DFT results

* InGaS2, sheet: DFT (PBEsol) (remark: without LO-TO splitting) highest zone-center phonon frequency 334 cm-1
* GeSi2O6 (space group C2): DFT (PBEsol) calculated smallest direct gap 4.481 eV
* RhCuAl4 (space group I422), -1% uniaxial strain along [110]: AM05 volume 14.8 Å³/atom
* InAlS3 (space group P63/mmc), -1% uniaxial strain along [11-20]: HSE06@PBE (remark: doubtful: the k-points may have missed a band edge, or a crossing of bands) calculated band gap 2.18 eV
* Ni2GeSi (space group P21), +1% biaxial strain parallel to (001): RPBE calculated band gap 0.00 eV
* tetragonal PbVO3: r2SCAN meta-GGA calculated band gap 0.95 eV
* CdHgZn3S5 (space group R3m): HSEsol calculated band gap 1.66 eV
* PbIn2O4 (space group Ama2): r2SCAN meta-GGA lattice constant a 8.833 Å, lattice constant b 10.24 Å, lattice constant c 5.729 Å, density 6.417 g/cm³, mean distance to the nearest neighbour 2.080 Å, shortest distance from In to its first shell of neighbours 2.042 Å
* β-BiI (space group C2/m), C2/m configuration 1 prior to optimization: PBE+D3(BJ) volume 39.4 Å³/atom; vs measured: volume 39.78 Å³/atom (diffraction)
* Hf2ZrTiO8 (space group P-42m), +1.2% biaxial strain parallel to (001): DFT (PBEsol) energy relative to the unstrained cell 3.995 meV/atom, mean in-plane stress, positive in tension 5.312 GPa
* GeO2 (space group C2/c), (001) biaxial strain, ε∥ = +1.6%, ε⊥ = 0: DFT (PBE) (remark: doubtful) hole mass (harmonic mean over directions) 7.518 m_e
* MoSi3C4 (space group P3m1), +4.5% shear deformation between [11-20] and [1-100]: DFT (PBEsol) density of states within about 0.2 eV of the Fermi level 0.280 states/eV per atom, energy relative to the unstrained cell 8.478 meV/atom, shear stress 5.720 GPa
* KPt2S3 (space group R-3m): DFT (PBEsol) formation energy -0.71 eV/atom
* TiTa2NbO8 (space group Immm): DFT (PBEsol) density of states within about 0.4 eV of the Fermi level 0.519 states/eV per atom
* In2GaAsSb2 (space group P3m1), at 6 GPa: r²SCAN+rVV10 (remark: without LO-TO splitting) highest zone-center phonon frequency 243 cm-1
* Sc3In2AlN6 (space group C2/m), +3% biaxial strain in the (001) plane: PET-OMat-S (machine-learned potential) volume 12.1 Å³/atom